{"compound": "orthorhombic PbAs2S4", "space_group": "#62", "system": "+1.5% biaxial strain in the (010) plane", "method": "GGA-PBE", "lattice parameter along the a axis [Å]": 9.609, "lattice parameter b [Å]": 3.745, "lattice constant c [Å]": 18.81, "density [g/cm3]": 4.761, "average nearest-neighbour interatomic distance [Å]": 2.418, "minimum distance from S to its nearest neighbors [Å]": 2.281, "measured": "PbAs2S4 (Pnma): a = 7.89, b = 4.19, c = 19.62 Å (diffraction, on the paper's own axes); unstrained PbAs2S4 (sartorite, P21/c): density 5.1 g/cm³ (directly measured, natural mineral)"}
{"compound": "tetragonal GeScSbSe4", "space_group": "#119", "system": "+1.2% uniaxial strain along [001]", "method": "GGA-PBEsol", "volume per atom [A^3/atom]": 24.4}